First-principles data

monoclinic Mg3HgO4 [P2/m] by hybrid DFT (HSE06) => computed Eg (direct) 1.380 eV
monoclinic SnSSe [C2/m], ε_[010] = -0.5%, uniaxial by PBE0@PBE => computed Eg (direct) 2.384 eV
rhombohedral Li2TaNbO6 [R-3], ε_[1-100] = +0.75%, uniaxial by DFT-PBE => computed Eg (direct) 2.926 eV
8H-zinc sulfide, +1% biaxial strain parallel to (10-10), zero out-of-plane strain by DFT-PBEsol => computed Eg (direct) 1.984 eV [experiment: unstrained ZnS (8H, P63mc): band gap 3.83 eV]
cubic K2VNbO6 [Fm-3m] by rSCAN => computed Eg (direct) 0.809 eV
β-gallium oxide [C2/m] by LAK => computed Eg (direct) 2.918 eV [experiment: smallest direct gap 4.9 eV (β, ARPES)]
tetragonal HfZrTi2O8 [P422] by hybrid DFT (HSE06) => computed Eg (direct) 4.714 eV
tetragonal InBP2 [P-4m2], under biaxial strain of +2% in the (001) plane by GW (G0W0 from PBE) => computed Eg (direct) 0.968 eV
orthorhombic Mg2CdZn2Se5 [Imm2] by HSEsol => computed Eg (direct) 2.323 eV
trigonal Sc2Al5BN8 [P3m1] by DFT-PBEsol => computed Eg (direct) 2.646 eV
tetragonal YLuAl2O6 [I-42m], keeping the LaLuAl2O6 lattice by DFT-PBE => computed Eg (direct) 3.777 eV
trigonal Ca2SbCl [P3m1] by WC => computed Eg (direct) 1.409 eV
In2SeS, freestanding sheet by WC => computed Eg (direct) 1.824 eV
rhombohedral CdBe3SSe3 [R3m] by HSE06@PBE => computed Eg (direct) 3.458 eV
GaAlN2 [P3m1], +2% biaxial strain in the (0001) plane by SCAN => computed Eg (direct) 2.825 eV
monoclinic SiGe [Cm] by HSE06@PBE => computed Eg (direct) 1.285 eV
tetragonal Zr2SnSiO8 [I-4m2], under biaxial strain of +1% in the (001) plane by HSE06@PBE => computed Eg (direct) 5.144 eV
cubic perovskite YAlO3 [Pm-3m] by LAK => computed Eg (direct) 4.154 eV
orthorhombic AlB3N3P [Imm2] by GW (G0W0 from PBE) => computed Eg (direct) 3.147 eV
cubic BaPbTi2O6 [Fm-3m] by DFT (LDA) => computed Eg (direct) 1.910 eV
rhombohedral Ga3AlO6 [R3], under biaxial strain of +1.6% in the (0001) plane by DFT (r2SCAN) => computed Eg (direct) 4.020 eV [experiment: Al0.5Ga1.5O3 (alloy, monoclinic beta, C2/m): band gap 5.15 eV (film, XPS energy loss onset)]
SnSi7C8 [P3m1], -3% uniaxial strain along [0001] by r2SCAN+D3(BJ) => computed Eg (direct) 3.118 eV
hexagonal boron nitride, +3.38% shear, axes [11-20] and [1-100] by GFN1-xTB (tight binding) => computed Eg (direct) 3.353 eV [experiment: BN (hexagonal layered, P63/mmc): smallest direct gap 6.36 eV (film, 300 K, photocurrent excitation spectroscopy)]
orthorhombic Al3PAsSb [Imm2] by DFT-PBEsol => computed Eg (direct) 1.121 eV
monoclinic zirconia, under biaxial strain of -2% in the (001) plane by BLYP => computed Eg (direct) 3.872 eV [experiment: unstrained ZrO2 (monoclinic, P21/c): smallest direct gap 5.3 eV (electron energy loss spectroscopy)]
MgCdSe2 [P3m1] by HSE06@PBE => computed Eg (direct) 2.097 eV
In2TeO [Ima2] by HSE06@PBE => computed Eg (direct) 1.456 eV
PbCdSSe [R3m], at 2 GPa by HSE06@PBE => computed Eg (direct) 1.378 eV
MgO [Fm-3m] by DFT-PBE => computed Eg (direct) 4.482 eV [experiment: band gap 7.8 eV (rock-salt, approximate)]
tetragonal LiAgSe [P4/nmm] by PBE+D3(BJ) => computed Eg (direct) 1.010 eV
cubic perovskite sodium tantalate, under biaxial strain of +1% in the (001) plane by DFT (r2SCAN) => computed Eg (direct) 3.487 eV [experiment: unstrained NaTaO3 (perovskite, Pnma): band gap 4.0 eV (powder, solid-state synthesis at 850 °C)]
tetragonal lead titanate by DFT-PBE (remark: doubtful: it relaxed to a cell whose proportions differ from the given one's by over 8%) => computed Eg (direct) 2.888 eV